Computed values

compound & space group & system & functional & volume per atom [Å³/atom] & observed \\
\hline
MoReSe4 & Cm & -2.4% uniaxial strain along [100] & rev-vdW-DF2 & 20.0 & - \\
B32 LiZn & - & - & PBE & 14.2 & volume 15.14 Å³/atom (diffraction) \\
Hf₃TiS₈ & I4̄2m & - & PBE & 20.3 & - \\
CaMnSb₂ & P4/nmm & - & PBE & 25.5 & - \\